CrAuS2 (R-3m, No. 166) was studied in r²SCAN, where its maximum integrated spin magnetization within an atomic sphere equals 2.74 μ_B. Within r2SCAN+rVV10, EuSr2SbBr3 (P4/mmm, No. 123) is found to have a maximum integrated spin magnetization within an atomic sphere of 6.92 μ_B. CoMnLaC2 (I-4m2, No. 119) was studied in r²SCAN, where its maximum integrated spin magnetization within an atomic sphere equals 1.81 μ_B. Within r²SCAN, Zn2CoY3 (Pnma, No. 62) is found to have a maximum integrated spin magnetization within an atomic sphere of 1.55 μ_B and an energy of the lowest competing magnetic order relative to the lowest altermagnetic order of -9.0 meV per magnetic atom. Within r2SCAN+U, NiPd3O6 (Cmmm) is found to have a maximum integrated spin magnetization within an atomic sphere of 1.72 μ_B. PbEu2 (Pnma, No. 62) was studied in r²SCAN, where its maximum integrated spin magnetization within an atomic sphere equals 7.06 μ_B and its energy of the lowest competing magnetic order relative to the lowest altermagnetic order equals -16 meV per magnetic atom. TaFeSi (Pnma) was studied in r²SCAN, where its maximum integrated spin magnetization within an atomic sphere equals 2.17 μ_B, its mean spin-splitting energy over the uppermost 1 eV of the occupied bands equals 0.081 eV, its average spin splitting within 1 eV above the conduction band minimum equals 0.052 eV and its energy of the lowest competing magnetic order relative to the lowest altermagnetic order equals 31 meV per magnetic atom. Within r²SCAN, AgGdCaF6 (P-6, No. 174) is found to have a maximum integrated spin magnetization within an atomic sphere of 6.88 μ_B. Within r²SCAN, CrAl5 (R-3c) is found to have a maximum integrated spin magnetization within an atomic sphere of 1.97 μ_B, a mean spin-splitting energy over the uppermost 1 eV of the occupied bands of 0.066 eV, an average spin splitting within 1 eV above the conduction band minimum of 0.093 eV, a maximum current spin polarization of 0.0 % and an energy of the lowest competing magnetic order relative to the lowest altermagnetic order of 24 meV per magnetic atom. Within r²SCAN, UB12H12 (P31c, No. 159) is found to have a maximum integrated spin magnetization within an atomic sphere of 2.98 μ_B, a mean spin-splitting energy over the uppermost 1 eV of the occupied bands of 0.001 eV, an average spin splitting within 1 eV above the conduction band minimum of 0.015 eV and an energy of the lowest competing magnetic order relative to the lowest altermagnetic order of 1.3 meV per magnetic atom. Ga2NiSe4 (P-3m1, No. 164) was studied in r2SCAN+rVV10, where its maximum integrated spin magnetization within an atomic sphere equals 1.32 μ_B. V2Ta4C3As3 (C2/c, No. 15) was studied in r²SCAN, where its maximum integrated spin magnetization within an atomic sphere equals 0.64 μ_B. Within r2SCAN+U+rVV10, NaW2O2Br6 (Imm2) is found to have a maximum integrated spin magnetization within an atomic sphere of 0.69 μ_B. cryolite-type FeNa3F6 was studied in r2SCAN+U, where its maximum integrated spin magnetization within an atomic sphere equals 4.09 μ_B, its mean spin-splitting energy over the uppermost 1 eV of the occupied bands equals 0.006 eV, its average spin splitting within 1 eV above the conduction band minimum equals 0.00 eV and its energy of the lowest competing magnetic order relative to the lowest altermagnetic order equals 0.0 meV per magnetic atom. CoZnTeO6 (P-31c, No. 163) was studied in r2SCAN+U, where its maximum integrated spin magnetization within an atomic sphere equals 0.96 μ_B. Within r2SCAN+rVV10, MnY3Te (P21/m, No. 11) is found to have a maximum integrated spin magnetization within an atomic sphere of 3.54 μ_B. Within r²SCAN, CrMnN2 (P63/mmc, No. 194) is found to have a maximum integrated spin magnetization within an atomic sphere of 3.43 μ_B and an energy of the lowest competing magnetic order relative to the lowest altermagnetic order of -160 meV per magnetic atom. ZrCu2F8 (I222, No. 23) was studied in r2SCAN+U, where its maximum integrated spin magnetization within an atomic sphere equals 0.81 μ_B and its energy of the lowest competing magnetic order relative to the lowest altermagnetic order equals -1.0 meV per magnetic atom. ZnRh6Co (C2/m, No. 12) was studied in r²SCAN, where its maximum integrated spin magnetization within an atomic sphere equals 2.19 μ_B. Mn2FeGe (F-43m) was studied in r²SCAN, where its maximum integrated spin magnetization within an atomic sphere equals 3.26 μ_B. Within r2SCAN+U+rVV10, CrOF (Pmmn, No. 59) is found to have a maximum integrated spin magnetization within an atomic sphere of 2.45 μ_B. Within r²SCAN, ZrMg5Sc2 (Amm2, No. 38) is found to have a maximum integrated spin magnetization within an atomic sphere of 0.38 μ_B. Within r²SCAN, Rb4OsO4 (I4/m) is found to have a maximum integrated spin magnetization within an atomic sphere of 0.81 μ_B. Fe3Mn2Ge (I41/amd, No. 141) was studied in r²SCAN, where its maximum integrated spin magnetization within an atomic sphere equals 3.20 μ_B. Within r²SCAN, IrAg2Sr2O6 (C2/m, No. 12) is found to have a maximum integrated spin magnetization within an atomic sphere of 1.09 μ_B. Within r2SCAN+rVV10, SnMnCu2Te2Se2 (C2, No. 5) is found to have a maximum integrated spin magnetization within an atomic sphere of 4.22 μ_B. Within r²SCAN, Al2Ir2Mn3Ti (P-4m2, No. 115) is found to have a maximum integrated spin magnetization within an atomic sphere of 3.65 μ_B. Within r2SCAN+U, V3FeO8 (Cm, No. 8) is found to have a maximum integrated spin magnetization within an atomic sphere of 3.88 μ_B. Within r2SCAN+rVV10, C7H6MnN4O2 (P21/c) is found to have a maximum integrated spin magnetization within an atomic sphere of 4.01 μ_B, a mean spin-splitting energy over the uppermost 1 eV of the occupied bands of 0.009 eV, an average spin splitting within 1 eV above the conduction band minimum of 0.018 eV and an energy of the lowest competing magnetic order relative to the lowest altermagnetic order of 0.0 meV per magnetic atom. GaCo4La (P6/mmm, No. 191) was studied in r²SCAN, where its maximum integrated spin magnetization within an atomic sphere equals 1.78 μ_B. Experimentally, GaCo4La (alloy, P6/mmm) has an ordered moment of 0.6 μB (for Co, 293 K, neutron powder diffraction). Within r²SCAN, Fe3Mn4Zr2C3 (C2/c, No. 15) is found to have a maximum integrated spin magnetization within an atomic sphere of 2.88 μ_B and an energy of the lowest competing magnetic order relative to the lowest altermagnetic order of -72 meV per magnetic atom. Within r²SCAN, SrCaN2 (C2/m) is found to have a maximum integrated spin magnetization within an atomic sphere of 0.27 μ_B.